Computed values

[DFT-r2SCAN] Mg6LuSc (P-6m2): average DOS within approximately ±0.2 eV of the Fermi level = 0.803 states/eV per atom
[DFT-PBE] Ti5Mn4Bi4 (R3m): net magnetic moment μ = 0.29 μ_B/atom
[PET-MAD-S 1.6 (machine-learned potential)] HgZrNSb (P3m1) (remark: doubtful: it relaxed to a cell whose proportions differ from the given one's by over 8%; without LO-TO splitting): highest optical phonon frequency at Γ = 693 1/cm
[PET-OMat-S+D3(BJ) (machine-learned potential)] InSbSe2Te (R3m) (remark: without LO-TO splitting): highest optical phonon frequency at Γ = 187 1/cm
[MS2] Re2S3Se, isolated sheet (remark: doubtful): workfunction = 4.79 eV
[PBE+D3(BJ)] LaBiSe2Cl2 (P4mm): average electron effective mass = 0.20 m₀
[DFT-PBE] SnGeSi10 (Cm) (remark: doubtful): average electron effective mass = 0.30 m₀
[DFT-r2SCAN] In4P3As (Pmm2): atomic volume = 26.4 Å3/atom
[PBE+D4] Sr2AlSbO6 (Fm-3m), at 15 GPa: atomic volume = 11.0 Å3/atom
[DFT (LDA)] WMoS4 (P-6m2), +1.5% biaxial strain in the (0001) plane, other dimensions held (remark: doubtful: it includes the strain energy of another functional's geometry): E(ε) − E(0) = 15.12 meV atom⁻¹
[DFT-PBEsol] Ag2MgGeS4 (I-4): atomic volume = 21.8 Å3/atom
[DFT-PBE] FeIrNi2 (Pmm2), under 12 GPa pressure: spin polarisation of the electronic states near the Fermi level = -2.42 %, max. atomic spin moment ms = 2.809 μB
[CHGNet 0.3.0 (machine-learned potential)] GaS, sheet, -1.5% biaxial strain in its plane: lowest ω_opt(Γ) (< 0 if imaginary) = 19.94 1/cm
[DFT (LDA)] ScZr3Si4 (Imm2), (001) in-plane biaxial strain of +3%: calculated band gap = 0.00 eV
[r²SCAN+rVV10] Ge2SeTe, isolated sheet, uniaxial ΔL/L0 = +1% along the in-plane direction orthogonal to a shortest lattice vector: average electron effective mass = 0.59 m₀
[PBE+D3(BJ)] W2Mo2S3Se5 (P3m1), -3% biaxial strain in the (0001) plane: a-axis length = 3.134 Å, c = 25.32 Å, calculated density = 8.101 g/cm3, average nearest-neighbor distance ⟨dNN⟩ = 2.452 Å, shortest W–neighbor distance in the first coordination shell = 2.397 Å, first-shell W bond distance (max.) = 2.520 Å
[DFT-r2SCAN] Cs3Cl2Br (Immm), -3.6% [100] uniaxial strain (remark: doubtful): reciprocal of the direction-averaged inverse hole effective mass = 1.645 m₀
[vdW-DF2] TiSnS2Se2 (P3m1), lattice fixed to that of ZrSnS2Se2 (remark: doubtful: the gap is so narrow that the bands may be crossed or inverted): calculated band gap = 0.11 eV
[DFT-PBEsol] Mg3CdZn4O8 (Pm), +2% strain along the [001] axis, no transverse cell relaxation: reciprocal of the direction-averaged inverse hole effective mass = 0.652 m₀, E(ε) − E(0) = 3.045 meV atom⁻¹, uniaxial stress σ (positive in tension) = 4.238 GPa
[LAK] NaCl-type yttrium monotelluride: average DOS within approximately ±0.2 eV of the Fermi level = 0.587 states/eV per atom, mean carrier speed at the Fermi energy = 7.912 10⁵ m/s
[DFT (LDA)] InB2N2Sb (P3m1), at 3 GPa: average DOS within approximately ±0.2 eV of the Fermi level = 0.126 states/eV per atom
[DFT-r2SCAN] TiNb2Mo5 (Cm), (001) in-plane biaxial strain of -1.6%: average DOS within approximately ±0.2 eV of the Fermi level = 0.632 states/eV per atom, E(ε) − E(0) = 10.36 meV atom⁻¹, avg. in-plane stress (+ = tension) = -6.028 GPa
[MACE-MPA-0 (machine-learned potential)] MgCd2S3 (Immm): atomic volume = 19.9 Å3/atom
[DFT-PBEsol] Cd3SeTe2 (C2): shortest Te–neighbor distance in the first coordination shell = 2.811 Å, first-shell Te bond distance (max.) = 2.833 Å
[DFT-PBEsol] YSc2AlN4 (I4/mmm) (remark: without LO-TO splitting): highest optical phonon frequency at Γ = 539 1/cm
[DFT-r2SCAN] Na4GeO3 (Cc): atomic volume = 15.1 Å3/atom
[DFT-r2SCAN] Sn2ZrTiO6 (P4mm) (remark: doubtful): average electron effective mass = 0.52 m₀
[DFT-PBEsol] LiRuIn2 (Fm-3m), (110) in-plane biaxial strain of +4.5%: calculated density = 7.993 g/cm3, average nearest-neighbor distance ⟨dNN⟩ = 2.762 Å, shortest Li–neighbor distance in the first coordination shell = 2.758 Å, first-shell Li bond distance (max.) = 2.917 Å, strain component in the direction normal to (110) = -3.183 %
[PBE+D3(BJ)] Cd4S2SeTe (Pm): ΔEf = -0.53 eV per atom
[PBE+D3(BJ)] PVC2 (P6_3mc): ΔEf = 0.29 eV per atom
[DFT-PBE] CrB-type calcium monosilicide: ΔEf = -0.54 eV per atom [measured: formation enthalpy -99.21 kJ/mol (powder, 298 K, Knudsen effusion mass spectrometry and microbalance)]
[rev-vdW-DF2] silver nitrite (Imm2), +2.4% strain along the [100] axis, no transverse cell relaxation: reciprocal of the direction-averaged inverse hole effective mass = 1.712 m₀, E(ε) − E(0) = 0.086 meV atom⁻¹, uniaxial stress σ (positive in tension) = 0.546 GPa